SrAgZnGa [R3m, #160] by WC (remark: without LO-TO splitting) -> highest Γ-point phonon frequency 200 cm^-1
VRhSb [F-43m], at 5 GPa by TM -> near-Fermi-level density of states (DOS, window half-width ≈ 0.2 eV) 0.785 states/eV per atom, Fermi velocity averaged over the Fermi surface 1.820 10⁵ m/s, spin polarization ratio near the Fermi energy 99.91 %, maximum atom-resolved spin moment 1.083 μB
W2RuNi [Pmm2, #25] by GGA-PBEsol -> near-Fermi-level density of states (DOS, window half-width ≈ 0.2 eV) 0.894 states/eV per atom, Fermi velocity averaged over the Fermi surface 3.571 10⁵ m/s
Cs2NaLiSe2 [P-4m2, #115] by GGA-PBEsol -> total (electronic + ionic) dielectric constant 10.6
Sr2CaSnTe2Se2 [P2/m, #10] by GGA-PBEsol (remark: without LO-TO splitting) -> highest Γ-point phonon frequency 212 cm^-1
Zr2CN [Pmma, #51] by r²SCAN -> crystal density 6.899 g/cm3, avg. NN distance r_NN 2.318 Å, lattice parameter along the a axis 5.474 Å, cell length b 3.257 Å, unit-cell edge length c 5.628 Å, mean distance d_avg of the 6 nearest atoms from the Zr site 2.324 Å
NbGa [Cmcm, #63] by r²SCAN -> calculated bandgap 0.00 eV
Pb2MgS3 [P-3m1, #164] by GGA-PBEsol -> formation energy from the elements -0.82 eV atom⁻¹
IrPTe [P213, #198] by GGA-PBEsol -> c44 89.25 GPa, ν_VRH 0.245, polycrystalline longitudinal elastic wave velocity v_l 5.470 km s⁻¹, transverse sound velocity v_t of the polycrystalline aggregate 3.177 km s⁻¹, θ_D from elastic constants 398.8 K
Sc4Se5S [Pm] by r²SCAN -> volume per atom 24.3 Å3/atom
fluorite-type iron disilicide, -1% biaxial strain in the (111) plane by r²SCAN -> volume per atom 12.6 Å3/atom; vs measured: unstrained FeSi2 (P4/mmm): volume = 12.47 Å³/atom (diffraction)
LiCo2Si [Fm-3m, #225], on the lattice of MnCo2Si by GGA-PBEsol -> near-Fermi-level density of states (DOS, window half-width ≈ 0.2 eV) 0.695 states/eV per atom, Fermi velocity averaged over the Fermi surface 3.372 10⁵ m/s, maximum atom-resolved spin moment 0.000 μB
AuIn3P2Te2 [P-4m2, #115] by GAM -> formation energy from the elements -0.10 eV atom⁻¹
CuIn4AlSe8 [P-42m, #111] by LDA (remark: doubtful: the gap is so narrow that the bands may be inverted) -> electron effective mass 0.07 m_e
ordered Ge0.5Si2.5C [Amm2, #38], at 1.5 GPa by MACE-MPA-0 (machine-learned potential) (remark: doubtful: it relaxed to a cell whose proportions differ from the given one's by over 8%; without LO-TO splitting) -> highest Γ-point phonon frequency 587 cm^-1
MnAlSi [I4mm] by GGA-PBEsol (remark: doubtful) -> electron effective mass 0.98 m_e